DFT results

1. C49 HfGe₂, under uniaxial strain of -1% in the [001] direction: optB86b-vdW density of states N(E) averaged over approximately E_F ± 0.2 eV 0.287 states/eV per atom
2. YP5 in P21/m, -0.8% uniaxial strain along [010]: HSE06 hybrid DFT calculated E_g^dir 1.362 eV, strain energy 0.670 meV per atom, longitudinal stress in uniaxial tension (+) or compression (−) -1.328 GPa
3. IrRh in Pmmn: BEEF-vdW (remark: doubtful) mean carrier speed at the Fermi energy 4.413 10⁵ m/s
4. ZrTi3Ag4 in P4mm: r2SCAN meta-GGA calculated bandgap energy 0.00 eV
5. TiSe₃ in P2₁/m: DFT-LDA density of states N(E) averaged over approximately E_F ± 0.2 eV 0.172 states/eV per atom
6. NiSi in Pmmn: HSE06 hybrid DFT V/N 11.2 Å³ per atom; vs experimental value: NiSi (Pnma): volume 12.09 Å³/atom (diffraction)
7. Ba₉TeSe₂ in C2/m: PET-OMAD-S (machine-learned potential) G_H 5.80 GPa, Young's modulus (Voigt–Reuss–Hill average) 14.80 GPa, Γ-point frequency of the computational cell's topmost phonon branch 125.4 1/cm, E_mix (ref. Ba₃Se and Ba₃Te, both R-3m) 2.565 meV per atom, Poisson's ratio ν_H in the Hill approximation 0.277, aggregate compressional wave velocity V_P 2.153 km s⁻¹
8. AlTaSe₄ in P2/c: GGA-PBEsol incompressibility 67 GPa
9. MgMnNi₄Au₂N₂ in I4/mmm: r2SCAN meta-GGA (remark: not the ground state) unit cell dimension a 5.408 Å, unit-cell edge length c 8.034 Å, ρ 10.40 g/cm^3, mean nearest-neighbour distance 2.090 Å, smallest first-neighbour distance of nitrogen 1.911 Å, longest N–neighbour distance in the first coordination sphere 2.106 Å
10. MgThI₄Br₂ in C2/m: rVV10 E_form -1.62 eV atom⁻¹
11. Al₂Se₅ in I4/m, (001)-plane biaxial strain: +0.5%: GGA-PBEsol static ε_r 19.6
12. χ-WCo₃: PET-OMat-S (machine-learned potential) (remark: without LO-TO splitting) maximum zone-center phonon frequency (no LO-TO splitting) 298 1/cm
13. MgLaScCd in F-43m, under uniaxial strain of +2% in the [100] direction: HSE06 hybrid DFT calculated bandgap energy 0.00 eV
14. Hf₄N in Pm-3m: r2SCAN meta-GGA density of states N(E) averaged over approximately E_F ± 0.2 eV 0.823 states/eV per atom, G_H 87.38 GPa, Young's modulus (Voigt–Reuss–Hill average) 220.8 GPa, elastic constant C11 245.4 GPa, elastic constant C12 110.7 GPa, elastic constant C44 104.0 GPa
15. ScCu₄Au in F-43m: HSE06 hybrid DFT V/N 14.1 Å³ per atom
16. LaAuOS in Cmme: GW (G₀W₀@HSE06) calculated bandgap energy 1.55 eV
17. RuAl₇ in P2/m: PBEsol+DMFT maximum dynamically screened moment of a d shell in the paramagnetic state 0.077 Bohr magnetons, highest instantaneous on-site magnetic moment of the d electrons 1.407 Bohr magnetons, mass enhancement m*/m 1.039
18. ScSeF in C2/m, (001)-plane biaxial strain: +0.75%: r2SCAN+D3(BJ) lowest optical phonon frequency at Γ (imaginary shown as negative) 89.22 1/cm
19. Sn₂ZrF₈ in C2/m, (001)-plane biaxial strain: +1.2%: optB88-vdW calculated E_g^dir 4.110 eV
20. Na₄SiCN₄ in C2/m: r2SCAN meta-GGA lowest optical phonon frequency at Γ (imaginary shown as negative) 109.0 1/cm, average high-frequency dielectric constant 3.122, n_avg (long-wavelength limit, mean over directions) 1.767
21. Ag₂GaAlO₄ in P-6m2: vdW-DF-cx E_form -1.75 eV atom⁻¹
22. K3F2Br in Immm, +3% uniaxial strain along [100]: SG4 calculated bandgap energy 4.71 eV
23. Ti₃RuAg₄ in P4/mmm: r2SCAN meta-GGA net spin moment 0.09 μB/atom
24. Li2GeSe3 in Imm2: HSE06 hybrid DFT (remark: without LO-TO splitting) maximum zone-center phonon frequency (no LO-TO splitting) 360 1/cm
25. LuNbSi in P4/nmm: HISS calculated bandgap energy 0.00 eV
26. BaSrCa₂Sb₂O in I4mm: r2SCAN meta-GGA electron effective mass m* 0.21 m₀
27. BeNa₂SnS₄ in I-4: PET-OMat-S (machine-learned potential) lowest optical phonon frequency at Γ (imaginary shown as negative) 94.29 1/cm
28. HfWSe₄ in C2/m: HSE06 hybrid DFT density of states N(E) averaged over approximately E_F ± 0.2 eV 0.428 states/eV per atom
29. Zr₂SSe₃ in Pm: rVV10 (remark: without LO-TO splitting) maximum zone-center phonon frequency (no LO-TO splitting) 289 1/cm
30. NaYIn₂I₆ in R3: GGA-PBEsol static ε_r 11.3
31. Hf2CuGe in P4/mmm: GGA-PBEsol density of states N(E) averaged over approximately E_F ± 0.2 eV 0.701 states/eV per atom, mean carrier speed at the Fermi energy 3.483 10⁵ m/s, G_H 41.44 GPa, Young's modulus (Voigt–Reuss–Hill average) 113.0 GPa, elastic constant C11 170.5 GPa, elastic constant C12 115.1 GPa
32. Hf₂ZrS₄Se₂ in P3m1: r2SCAN+D3(BJ) (remark: without LO-TO splitting) maximum zone-center phonon frequency (no LO-TO splitting) 336 1/cm